At the optB88-vdW level, NaLiTa₂S₄ (P3̄m1) (remark: without LO-TO splitting) shows a top zone-centre optical mode of 445 1/cm. At the r2SCAN+D3(BJ) level, HfPtSe₃Te (P3m1) (+1.5% biaxial strain in the (0001) plane) (remark: without LO-TO splitting) shows a top zone-centre optical mode of 212 1/cm. At the DFT (r2SCAN) level, MoGe₂C₃ (P3m1) (on the lattice of MoSi2C3) (remark: without LO-TO splitting) shows a top zone-centre optical mode of 824 1/cm. At the DFT (PBEsol) level, MnP-type PtGe (remark: without LO-TO splitting) shows a top zone-centre optical mode of 251 1/cm. According to hybrid DFT (HSE06), NaBaLaBr₆ (P3) (remark: without LO-TO splitting) has a top zone-centre optical mode of 140 1/cm. According to DFT (PBEsol), BaAgAsO₄ (Cmcm) (remark: without LO-TO splitting) has a top zone-centre optical mode of 788 1/cm. At the DFT (PBEsol) level, PbCd₂S₃ (Imm2) (+4.5% uniaxial strain along [001]) (remark: without LO-TO splitting) shows a top zone-centre optical mode of 284 1/cm. At the PET-OMat-S (machine-learned potential) level, CuGaSeTe (Cc) (remark: without LO-TO splitting) shows a top zone-centre optical mode of 217 1/cm. At the PET-OMat-S (machine-learned potential) level, SrPbSe2 (R-3m) (remark: without LO-TO splitting) shows a top zone-centre optical mode of 139 1/cm. At the DFT (PBEsol) level, WRuCoCu (Pmmm) (remark: without LO-TO splitting) shows a top zone-centre optical mode of 270 1/cm. According to r2SCAN+rVV10, Hf₃NbS₈ (P3̄m1) (remark: without LO-TO splitting) has a top zone-centre optical mode of 344 1/cm. At the MACE-MPA-0 (machine-learned potential) level, Li2TlAsCl6 (R-3) (remark: without LO-TO splitting) shows a top zone-centre optical mode of 317 1/cm. At the hybrid DFT (HSE06) level, SnHg₄Se₅ (I4̄) (on the lattice of SnCd4Se5) (remark: without LO-TO splitting) shows a top zone-centre optical mode of 170 1/cm. At the DFT (PBEsol) level, ZrSnO₄ (P2₁/c) (remark: without LO-TO splitting) shows a top zone-centre optical mode of 744 1/cm. According to DFT (r2SCAN), TiRu2RhAl2 (Cmmm) (+1.2% uniaxial strain along [010]) (remark: without LO-TO splitting) has a top zone-centre optical mode of 337 1/cm. According to r2SCAN+D3(BJ), Hf₃Se₄Te₂ (C2/m) (-4.5% biaxial strain in the (100) plane) (remark: without LO-TO splitting) has a top zone-centre optical mode of 223 1/cm. According to PET-OMAD-S (machine-learned potential), KLaSe₂ (P3̄m1) (remark: without LO-TO splitting) has a top zone-centre optical mode of 157 1/cm. At the DFT (PBEsol) level, La₂AsO₂ (I4/mmm) (remark: without LO-TO splitting) shows a top zone-centre optical mode of 461 1/cm. At the r2SCAN+D3(BJ) level, InSiTe₃ (P3̄1m) (+1.6% biaxial strain in the (0001) plane) (remark: without LO-TO splitting) shows a top zone-centre optical mode of 488 1/cm. At the DFT (r2SCAN) level, wurtzite AlAs (-1.2% uniaxial strain along [0001]) (remark: without LO-TO splitting) shows a top zone-centre optical mode of 371 1/cm. Experiment gives unstrained AlAs (zinc blende, F-43m) a highest zone-centre phonon of 363 cm⁻¹ (Raman). According to DFT (r2SCAN), Nb2Se5 (C2/m) (remark: doubtful: it relaxed to a cell whose proportions differ from the given one's by over 8%; without LO-TO splitting) has a top zone-centre optical mode of 393 1/cm. At the DFT (PBEsol) level, Cd3PbSe4 (Pmmm) (remark: without LO-TO splitting) shows a top zone-centre optical mode of 162 1/cm. At the SevenNet-l3i5 (machine-learned potential) level, MgCu₅ (P6̄2m) (remark: without LO-TO splitting) shows a top zone-centre optical mode of 300 1/cm. At the DFT (PBEsol) level, ScCo2Sn (Fm-3m) (-1.5% biaxial strain in the (001) plane) (remark: without LO-TO splitting) shows a top zone-centre optical mode of 278 1/cm. According to DFT (r2SCAN), Li₂BaSnTe₂Se₂ (Fmm2) (on the lattice of Li2SrSnTe2Se2) (remark: without LO-TO splitting) has a top zone-centre optical mode of 342 1/cm. At the DFT (PBEsol) level, MgLu₃O (Pm3̄m) (remark: without LO-TO splitting) shows a top zone-centre optical mode of 377 1/cm. At the PET-OMAD-S (machine-learned potential) level, CdAs₂ (I4₁22) (remark: without LO-TO splitting) shows a top zone-centre optical mode of 247 1/cm. According to HSE12, SrNi₂Si (R3̄m) (remark: without LO-TO splitting) has a top zone-centre optical mode of 354 1/cm. At the MACE-MPA-0 (machine-learned potential) level, CdZnIn₄O₈ (R3m) (+0.8% biaxial strain in the (0001) plane) (remark: without LO-TO splitting) shows a top zone-centre optical mode of 583 1/cm. At the vdW-DF2 level, TlMgAlCl₆ (P312) (remark: without LO-TO splitting) shows a top zone-centre optical mode of 343 1/cm. At the HSEsol level, Nb₂Mo₃ (R3̄m) (remark: without LO-TO splitting) shows a top zone-centre optical mode of 260 1/cm. According to DFT (r2SCAN), Sr2Pt3Ge (R-3m) (remark: without LO-TO splitting) has a top zone-centre optical mode of 181 1/cm.